| formula | space group | system | functional | remark | result | expt. |
|---|---|---|---|---|---|---|
| InGa2Sb2Bi | P3m1 | (11-20) surface, 4.5 Å film | PBEsol | - | ionization potential (IP) 4.7 eV | - |
| rhombohedral BiSbSTe2 | R3m, No. 160 | - | revPBE+D3 | - | enthalpy of formation -0.2 eV per atom | - |
| tetragonal Pr2InGe2 | P4/mbm, No. 127 | - | PBEsol | - | mean atomic volume 23 Å³ per atom | volume = 24.66 Å³/atom (diffraction) |
| W3Ge2Si4 | Fmm2 | (010) surface, 20.8 Å film | rev-vdW-DF2 | - | vacuum work function 4.6 eV | - |
| trigonal ordered SnS0.8Se1.2 | P-3m1, No. 164 | - | PBEsol+D3 | doubtful: it includes the strain energy of another functional's geometry | enthalpy of formation -0.4 eV per atom | - |
| hexagonal AlSnN2H | P-6m2, No. 187 | neutral aluminum-on-tin antisite defect (Al(Sn)), 30-atom cell, from the pure elements | PET-OMat-S (machine-learned potential) | - | defect formation enthalpy ΔHf -1.0 eV | - |
| hexagonal ScAu3 | P63/mmc, No. 194 | - | PBE | - | average DOS within approximately ±0.4 eV of the Fermi level 0.524 states/eV per atom | - |
| orthorhombic ZrPtSi2 | Pmma, No. 51 | neutral platinum vacancy (V(Pt)), 32-atom cell, from the pure elements | PBE | doubtful: it includes the strain energy of another functional's geometry | defect formation enthalpy ΔHf 1.7 eV | - |
| trigonal Ta6C2N(11-20) | P312, No. 149 | 8.1 Å film | PBE | doubtful: the cell's symmetry or starting geometry may have kept it from a lower structure | vacuum work function 3.8 eV | - |
| Mg2Cu2SnSb | Pmn21 | (100) surface, 6.5 Å film | r2SCAN | - | surface formation energy 1.0 J/m^2 | - |
| monoclinic ordered Ga0.4Al0.6 | C2/m, No. 12 | - | PBE | - | a-axis length 9.679 Å; cell length b 2.898 Å; unit cell dimension c 7.067 Å | - |
| AlTaCSi | R3m | neutral Ta vacancy, 28-atom cell | PBEsol | - | average DOS within approximately ±0.4 eV of the Fermi level 0.291 states/eV per atom | - |
| tetragonal RuIr | P4/mmm, No. 123 | neutral iridium-on-ruthenium antisite defect (Ir(Ru)), 32-atom cell | PBEsol | - | mean outward NN displacement Δr around the defect 0.009 Å; maximum atomic displacement in the host lattice 0.010 Å | - |
| monoclinic AsP | C2, No. 5 | - | HSEsol | - | calculated electronic band gap 0.0 eV | P0.5As0.5 (alloy, Cmce): band gap = 0.26 eV (absorption edge from polarised infrared reflection) |
| tetragonal ScTaO4 | I41md, No. 109 | - | MACE-MPA-0 (machine-learned potential) | - | B0 192 GPa | - |
| rhombohedral ordered Mg0.5Zn0.5Te(11-20) | R3m, No. 160 | 6.6 Å film | PBEsol | - | ionization potential (IP) 5.5 eV | - |
| tetragonal Ba3In2O6 | I4/mmm, No. 139 | - | PBEsol | - | enthalpy of formation -2.3 eV per atom | - |
| orthorhombic ordered Sn0.75Ge0.25O2 | Immm, No. 71 | neutral tin vacancy (V(Sn)) (site 2 of 2), 24-atom cell, from the pure elements | SevenNet-l3i5 (machine-learned potential) | - | defect formation enthalpy ΔHf 11.5 eV | - |
| hexagonal Ti2NBr(11-20) | P-6m2, No. 187 | 9.3 Å film | RPBE | - | vacuum work function 3.6 eV | - |
| Heusler Co2FeSi(110) | - | 5.9 Å film | r2SCAN | - | net magnetic moment μ 1.4 μ_B/atom | - |
| triclinic In8AlGa3P12 | P1, No. 1 | - | PBEsol | - | average distance from Al to its 4 nearest neighbors 2.390 Å | - |
| 2H-WTe2 | P63/mmc, No. 194 | sheet, 4 layers | revPBE | - | E_vac − E_CBM 3.5 eV | - |
| 1T-PtSe2 | P-3m1 | sheet, 2 layers | PBE | - | calculated smallest direct gap 0.828 eV | - |
| Ge(110) | - | 6.0 Å film, hydrogen-capped | PBEsol | - | γ (relative to bulk and molecular H2) 0.367 J/m^2 | - |